When CaSnN₂ [No. 166] is calculated with PET-OMat-S (machine-learned potential), the average volume per atom is 19.7 Å^3/atom.
When BaSi [Cmcm] is calculated with DFT-r2SCAN, the average volume per atom is 31.6 Å^3/atom. When it is measured, the volume is 30.97 Å³/atom (diffraction).
We ran DFT-r2SCAN on TiMoN [No. 109] and found that its elastic constant C33 is 272.9 GPa, its elastic constant C44 is 102.2 GPa, its Drude plasma energy ħω_p averaged over directions is 3.247 eV, its in-plane Drude plasma frequency is 3.532 eV, its bare c-axis plasma frequency ω_p,c is 2.584 eV and its orientationally averaged ρλ figure of merit is 13.41 10⁻¹⁶ Ω m².
We ran Stillinger-Weber (force field) on 2H-ZnS (+1% uniaxial strain along [0001], other dimensions held) and found that its wavenumber of the lowest-lying optical phonon at the Brillouin zone centre (negative if imaginary) is 82.57 cm^-1.
We ran PET-OMat-S+D3(BJ) (machine-learned potential) on CdZn2SeTe2 [I-4m2] and found that its wavenumber of the lowest-lying optical phonon at the Brillouin zone centre (negative if imaginary) is 41.73 cm^-1.
When TaAlRu₂ [No. 123] is calculated with DFT-PBEsol, the elastic constant C13 is 151.2 GPa, the elastic constant C33 is 448.9 GPa, the elastic constant C44 is 117.2 GPa, the Drude plasma energy ħω_p averaged over directions is 3.585 eV, the in-plane Drude plasma frequency is 4.059 eV and the bare c-axis plasma frequency ω_p,c is 2.370 eV.
We ran DFT-PBE on Ti₃Ni₂ [No. 164] and found that its ΔE_f is -0.14 eV per atom.
When hexagonal ReB2 [P63/mmc] is calculated with DFT-r2SCAN (remark: without LO-TO splitting), the ω_max(Γ) is 800 cm^-1.
We ran SevenNet-l3i5 (machine-learned potential) on WTaC [No. 160] and found that its compression modulus is 213 GPa.
We ran DFT-PBEsol on ScInN2 [P3m1] (remark: doubtful) and found that its ε_s is 13.9.
When niningerite (MgS) (+2% biaxial strain in the (001) plane) is calculated with DFT-PBEsol, the reciprocal of the direction-averaged inverse hole effective mass is 0.477 m₀, the strain energy is 6.885 meV atom⁻¹ and the average in-plane normal stress (+ tensile, − compressive) is 3.037 GPa.
When BaAu5 [P6/mmm] is calculated with DFT-PBEsol, the ΔE_f is -0.44 eV per atom.
We ran DFT-PBE on D022 TiAl₃ [No. 139] (remark: without LO-TO splitting) and found that its ω_max(Γ) is 344 cm^-1.
When rock-salt TiN (-1% uniaxial strain along [111]) is calculated with SevenNet-l3i5 (machine-learned potential), the average volume per atom is 9.6 Å^3/atom. As measured, unstrained TiN (Fm-3m) has a volume of 9.51 Å³/atom (diffraction).
We ran DFT-PBEsol on TiNb₃H₈ [No. 221] and found that its ΔE_f is -0.42 eV per atom.
We ran WC on zinc-blende CdTe (+2.4% uniaxial strain along [110], other dimensions held) and found that its calculated electronic band gap is 0.50 eV. When unstrained CdTe (F-43m) is measured, the band gap is 1.44 eV (298 K).
We ran MACE-MPA-0 (machine-learned potential) on TiCuAl2 [P4/mmm] and found that its polycrystalline shear modulus in the Voigt-Reuss-Hill approximation is 78.06 GPa, its VRH Young's modulus is 194.5 GPa, its elastic constant C11 is 199.7 GPa, its elastic constant C12 is 79.40 GPa, its elastic constant C13 is 99.75 GPa and its elastic constant C33 is 189.5 GPa.
We ran GW (G0W0@PBE) on alpha-AlH₃ (+1.5% biaxial strain in the (0001) plane) and found that its calculated electronic band gap is 4.47 eV. As measured, unstrained AlH3 (R-3c) has an optical gap of 3.72 eV (powder, UV-vis diffuse reflectance absorption edge).
When Sc₂AlN₃ [No. 164] is calculated with DFT-PBEsol, the average volume per atom is 10.2 Å^3/atom.
We ran DFT-PBEsol on Ba₂MgWSe₆ [No. 225] (remark: without LO-TO splitting) and found that its ω_max(Γ) is 275 cm^-1.
When NbRu3Al2 [P-3m1] is calculated with DFT-r2SCAN, the average volume per atom is 14.1 Å^3/atom.
When AlGaP2 [P-4m2] is calculated with DFT-PBEsol, the ρ_calc is 3.245 g/cm^3, the mean nearest-neighbour distance is 2.362 angstrom, the a is 3.860 angstrom, the lattice parameter c is 5.451 angstrom and the average Al-site bond length (4 nearest neighbors) is 2.364 angstrom.
When HfCu₂In [No. 225] is calculated with MS2, the calculated electronic band gap is 0.00 eV.
When Zn₂STe [No. 160] is calculated with PET-OMAD-S (machine-learned potential) (remark: without LO-TO splitting), the ω_max(Γ) is 296 cm^-1.
When cubic KTaO₃ (+1.5% biaxial strain in the (001) plane, other dimensions held) is calculated with SCAN, the calculated electronic band gap is 2.43 eV. When unstrained KTaO3 (perovskite, Pm-3m) is measured, the band gap is 3.5 eV (approximate).
When Sr₂CuO₃ [No. 71] (on the lattice of Sr2PdO3) is calculated with DFT-PBEsol, the electronic density of states near the Fermi level (within about 0.2 eV) is 0.120 states/eV per atom.
When cubic InP [No. 216] (+2.4% uniaxial strain along [110]) is calculated with PET-MAD-S 1.6 (machine-learned potential), the average volume per atom is 26.0 Å^3/atom. As measured, unstrained InP (F-43m) has a volume of 25.41 Å³/atom (diffraction).
We ran DFT-PBEsol on NiAg₂Al [No. 216] (on the lattice of NiCu2Al) and found that its net magnetic moment μ is 0.00 μB/atom.
We ran PBEsol on HSE06 bands+SOC on GaBP₂ [No. 156] (+1% biaxial strain in the (0001) plane) and found that its direction-averaged μ_e at 300 K is 364.4 cm2/V·s, its electron mobility at 300 K averaged over directions in the strained plane is 374.0 cm2/V·s, its electron mobility perpendicular to the strained plane at 300 K is 345.3 cm2/V·s, its direction-averaged hole drift mobility at 300 K is 568.1 cm2/V·s, its average hole mobility in the strained plane at 300 K is 665.5 cm2/V·s and its mobility of holes along the normal to the strained plane at T = 300 K is 373.4 cm2/V·s.
When TaRe₂ [No. 164] is calculated with DFT-PBEsol, the average volume per atom is 15.5 Å^3/atom.
When SrGaGeH [No. 156] (+3% biaxial strain in the (0001) plane, other dimensions held) is calculated with DFT-PBEsol, the mean nearest-neighbour distance is 2.147 angstrom, the min. Ga–1NN distance is 1.746 angstrom and the longest Ga–X distance (X = first-shell neighbor) is 1.746 angstrom.
When CdZnSe₂ [No. 156] is calculated with DFT-PBE, the calculated electronic band gap is 0.64 eV. In experiments on CdZnSe2 (alloy, F-43m), the band gap is 2.1 eV (experimental value quoted from Adachi's 2009 compilation).